Computed values

self-consistent phonons (a learned potential corrected by PBEsol, on DFT's structure as the potential relaxed it when warm) predicts that orthorhombic IrSbS in Pmn2$_1$ (temperature: 300) has a lowest static frequency in the superlattice at 300 K by SCPH in a potential corrected to PBEsol of 51 cm⁻¹, a static frequency of the softest mode that doubles the cell at 300 K by SCPH in a potential corrected to PBEsol of 63 cm⁻¹, a static frequency of the lowest optical mode at Γ at 300 K by SCPH in a potential corrected to PBEsol of 91 cm⁻¹, an anharmonicity σ at 300 K by SCPH in a potential corrected to PBEsol of 0.15, a volume at 300 K by SCPH in a potential corrected to PBEsol of 19.10 Å³ per atom and a vibrational free energy at 300 K by SCPH in a potential corrected to PBEsol of -4.0 meV per atom. Experiment gives IrSbS (Pca21) a volume of 18.23 Å³/atom (diffraction).